Calculated properties

At the HSEsol level, rhombohedral Au3Mo (R-3m) shows a calculated band-gap energy of 0.0 eV.
According to HSE, HP-clinoenstatite magnesium metasilicate (+2% biaxial strain parallel to (100)) has a calculated band-gap energy of 6.4 eV. As measured, unstrained MgSiO3 (enstatite, Pbca) has a band gap of 8.8 eV (300 K, normal-incidence specular reflectance).
According to HSE06+D3(BJ), tetragonal NS2 (P42nm) (at p = 8 GPa) has a calculated band-gap energy of 1.4 eV.
According to PBEsol+DMFT, tetragonal CuPt4CoRu2 (P4/mmm) ((001) plane strained biaxially by -1.5%, remaining dimensions unchanged) has a calculated band-gap energy of 0.0 eV.
According to LDA, monoclinic zinc molybdate (C2/c) has a calculated band-gap energy of 2.6 eV. Measurements on ZnMoO4 (P2/c) find a band gap of 3.17 eV (powder, diffuse reflectance).
At the HSE level, ScZr2NbC4 (P2/m) shows a calculated band-gap energy of 0.0 eV.
According to SOGGA, orthorhombic Zr4P3O (Cmmm) has a calculated band-gap energy of 0.0 eV.
At the HSE level, orthorhombic ZnAg2Pt6 (Fmmm) (+2.4% biaxial strain parallel to (001)) shows a calculated band-gap energy of 0.0 eV.
According to HSE, tetragonal Ta2Hf3C3N2 (I4/mmm) has a calculated band-gap energy of 0.0 eV.
At the vdW-DF-cx level, orthorhombic TiMoZrHfO8 (P222) ([010] axis strained uniaxially by +0.8%) (remark: doubtful: the gap is so narrow that the bands may be crossed or inverted) shows a calculated band-gap energy of 0.1 eV.
At the HSE level, monoclinic Mo2ZrSe4Te2 (Cm) (+1.5% biaxial strain parallel to (010)) shows a calculated band-gap energy of 0.0 eV.
According to HSE06+D3(BJ), monoclinic C7H3BrN4 (P21) (at p = 1.5 GPa) has a calculated band-gap energy of 3.3 eV.
At the SCAN level, monoclinic AlSc2YN4 (C2/m) (-1% biaxial strain parallel to (010)) shows a calculated band-gap energy of 0.7 eV.
According to HSE, trigonal ZnCd3S3Te (P3m1) (at p = 1 GPa) has a calculated band-gap energy of 0.6 eV.
At the r²SCAN level, monoclinic H2V2O5 (C2/m) ((001) plane strained biaxially by +2.4%, remaining dimensions unchanged) (remark: doubtful: the gap is so narrow that the bands may be crossed or inverted) shows a calculated band-gap energy of 0.0 eV. As measured, H2V2O5 (C2/m) has an optical gap of 1.2 eV (nanostructure, absorption onset from reflectance).
At the rMS-RPBEl level, cubic Ba4AsS3 (Pm-3m) shows a calculated band-gap energy of 0.0 eV.